Calculated properties

According to LDA, rhombohedral AlYO3 in R-3c (-3.6% [0001] uniaxial strain) has an energy relative to the unstrained cell of 15.38 meV/atom and a uniaxial stress, positive in tension of -14.33 GPa. According to PBEsol, MgZrBi2 in R-3m (-0.5% uniaxial strain along [0001]) has a mean transverse strain of 0.193 %. According to BLYP, rhombohedral GaZnYO4 in R3m (biaxially strained by +1.6% in the (10-10) plane) has a theoretical smallest direct gap of 2.512 eV. According to rigid-ion Morse (force field), tetragonal Ti3Sr2BaO9 in P4/mmm (biaxially strained by -1.6% in the (001) plane) has a volume of 12.1 Å³ per atom. At the r2SCAN level, tetragonal Ti2BiKO6 in P4/mmm (external pressure of 10 GPa) (remark: doubtful) shows a mean electron mass of 0.71 electron masses. According to SevenNet-l3i5 (machine-learned potential), tetragonal SnBrCl in P4/nmm has a volume of 30.5 Å³ per atom. At the r2SCAN level, orthorhombic Ni2Hf2GeSi in Pmn21 (remark: doubtful: the average over energy may be far from the value at the Fermi level itself, and can even change the other way) shows a density of states within about 0.4 eV of the Fermi level of 0.332 states/eV per atom. At the LAK level, orthorhombic Pb2Cu5Ag in Amm2 shows a density of states within about 0.2 eV of the Fermi level of 0.285 states/eV per atom. According to PBEsol, orthorhombic Al4Cu in Ccce (remark: doubtful: the k-mesh, or the interpolation on it, may be too coarse) has a lattice constant a of 5.522 Å and a lattice constant c of 5.516 Å. According to PBEsol, monoclinic CdP4 in P21/c (+2.25% [001] uniaxial strain) has a longest distance from P to its first shell of neighbours of 2.285 Å and a mean transverse strain of -0.646 %. At the LDA level, monoclinic Ga3Al3Sb3Bi2As in Cm (external pressure of 1.5 GPa) shows a volume of 27.1 Å³ per atom. At the optB88-vdW level, trigonal MoHfSe4 in P-3m1 (biaxially strained by +1.5% in the (0001) plane) shows a density of states within about 0.4 eV of the Fermi level of 0.191 states/eV per atom. According to LDA, tetragonal ScNaCs2Cl6 in P4/mmm (external pressure of 8 GPa) has a mean electron mass of 1.38 electron masses. At the PBE level, Ba2CuCrF8 in Fmmm (-0.75% biaxial strain in the (100) plane) shows a net moment of 0.38 μB per atom. According to RPBE, an isolated sheet of NiO (-2.4% in-plane uniaxial strain perpendicular to the shortest lattice vector) has a density of states within about 0.2 eV of the Fermi level of 0.632 states/eV per atom, a spin polarisation near the Fermi level of -49.09 %, a largest spin moment on one atom of 1.012 μB, an energy relative to the unstrained cell of 6.552 meV/atom and a uniaxial stress, positive in tension of -2.497 N/m. According to MACE-MPA-0 (machine-learned potential), tetragonal Ga5N2P2As in I-4m2 has an elastic constant C44 of 42.26 GPa. According to PBEsol, Sr3ZrTi2O9 in P-3m1 (+2.25% shear strain between [11-20] and [0001]) has a theoretical band gap of 2.15 eV. At the PET-MAD-S 1.6 (machine-learned potential) level, FeB-type HfSi shows an energy of formation of -0.86 eV per atom. As measured, it has a formation enthalpy of -142 kJ/mol (298 K). At the PBEsol level, orthorhombic Mn4Li12SO11 in Amm2 (remark: not the ground state) shows a lattice constant a of 3.557 Å, a lattice constant b of 12.78 Å, a lattice constant c of 12.90 Å, a density of 2.896 g/cm³, a mean distance to the nearest neighbour of 1.891 Å and a shortest distance from S to its first shell of neighbours of 2.191 Å. According to PBE, tetragonal CSi3 in P-4m2 (sheared by +6.75% between the [100] and [001] axes) has a theoretical band gap of 0.00 eV. According to PET-OMat-S (machine-learned potential), tetragonal Hg3CdTe4 in P-4m2 has a lowest optical phonon at the zone centre (negative if imaginary) of 25.79 cm⁻¹. According to PBEsol, hexagonal PbMgLi2 in P63/mmc (biaxially strained by +1.2% in the (10-10) plane) has a volume of 22.5 Å³ per atom. Measurements on unstrained PbMgLi2 (Fm-3m) find a volume of 19.49 Å³/atom (diffraction). At the r2SCAN level, tetragonal ZnAgZrC2 in I-4m2 shows a volume of 18.9 Å³ per atom. At the r2SCAN level, IrNiCuAl3 in Cmcm shows an energy of formation of -0.48 eV per atom.